DFT results

[HSE12] rhombohedral TaS2 (space group R-3m): calculated electronic band gap = 0.00 eV
[SCAN0] hexagonal CsNiF3 (space group P63/mmc), spins ferromagnetic: calculated electronic band gap = 8.23 eV
[HSE06+D3(BJ)] Ge2H2Cl4 (space group P21/c): calculated electronic band gap = 5.39 eV
[DFT-LDA] monoclinic Mg4CdZnS6 (space group P2/m): calculated electronic band gap = 1.23 eV
[HSE06+D3(BJ)] C20H12I2N4O4 (space group Cc): calculated electronic band gap = 2.02 eV
[hybrid DFT (HSE06)] orthorhombic PbSi3 (space group Pmmn), using the SnSi3 cell parameters (remark: doubtful): calculated electronic band gap = 0.31 eV
[B1WC] 1T-HfSe2 (space group P-3m1): calculated electronic band gap = 1.23 eV; vs experimental value: band gap = 1.1 eV
[BEEF-vdW] C2N4O4Te3 (space group C2/c), at 6 GPa (remark: doubtful: the gap is so narrow that the bands may be crossed or inverted): calculated electronic band gap = 0.14 eV
[hybrid DFT (HSE06)] trigonal Zr2PtS2Se4 (space group P3m1): calculated electronic band gap = 0.77 eV
[HSE06+D3(BJ)] TaMo3Se6Te2 (space group Cm), +1% uniaxial strain along [100]: calculated electronic band gap = 0.00 eV
[PBE0] Sn2Si5C (space group I-4), +2.4% biaxial strain in the (001) plane: calculated electronic band gap = 1.16 eV
[HISS] tetragonal Ni12AlP3 (space group P4/mmm), (100) in-plane biaxial strain of -0.8%: calculated electronic band gap = 0.00 eV